w-boron nitride in P63mc, (0001) plane strained biaxially by +3%, remaining dimensions unchanged by PBEsol (remark: without LO-TO splitting) => highest Γ-point phonon frequency 1080 cm-1; vs expt.: unstrained BN (hexagonal, AA' stacking, P63/mmc): highest zone-centre phonon = 1366 cm⁻¹ (Raman spectroscopy)
Hg3STe2 in P3m1, -0.75% uniaxial strain along [0001] by PBEsol (remark: without LO-TO splitting) => highest Γ-point phonon frequency 234 cm-1
AlW in Cmmm, at the lattice parameters of TiW by PBEsol (remark: without LO-TO splitting) => highest Γ-point phonon frequency 335 cm-1
BaAlPb in P-6m2 by PBEsol (remark: without LO-TO splitting) => highest Γ-point phonon frequency 276 cm-1
SrInGe in Pnma by MACE-MPA-0 (machine-learned potential) (remark: without LO-TO splitting) => highest Γ-point phonon frequency 136 cm-1
YPtGa3 in I-4m2 by SevenNet-l3i5 (machine-learned potential) (remark: without LO-TO splitting) => highest Γ-point phonon frequency 263 cm-1
β-tin germanium in I41/amd by vdW-DF-cx (remark: without LO-TO splitting) => highest Γ-point phonon frequency 143 cm-1; vs expt.: Ge (diamond type, Fd-3m): highest zone-centre phonon = 301 cm⁻¹ (Raman scattering)
Mn2Ir3Ni3 in P4mm by PET-OMat-S (machine-learned potential) (remark: without LO-TO splitting) => highest Γ-point phonon frequency 254 cm-1
ordered In0.5Ga0.5P0.75Sb0.25 in Cm by PBEsol (remark: without LO-TO splitting) => highest Γ-point phonon frequency 346 cm-1
NbSnS4 in P-6m2 by rVV10 (remark: without LO-TO splitting) => highest Γ-point phonon frequency 354 cm-1
ZrSSe in P-6m2 by PBE+D3(BJ) (remark: without LO-TO splitting) => highest Γ-point phonon frequency 355 cm-1
Li2MnCoP2 in P-4m2, +0.5% (001) biaxial strain by PBEsol (remark: without LO-TO splitting) => highest Γ-point phonon frequency 423 cm-1
TiHfCN in P4/mmm by PBEsol (remark: without LO-TO splitting) => highest Γ-point phonon frequency 620 cm-1
CuAlNF in P3m1 by WC (remark: without LO-TO splitting) => highest Γ-point phonon frequency 783 cm-1
Na2InSn in P63/mmc by PBE (remark: without LO-TO splitting) => highest Γ-point phonon frequency 162 cm-1
PtS2 in P-3m1 by rev-vdW-DF2 (remark: without LO-TO splitting) => highest Γ-point phonon frequency 333 cm-1; vs expt.: PtS2 (P-3m1): highest zone-centre phonon = 343 cm⁻¹ (film, Raman)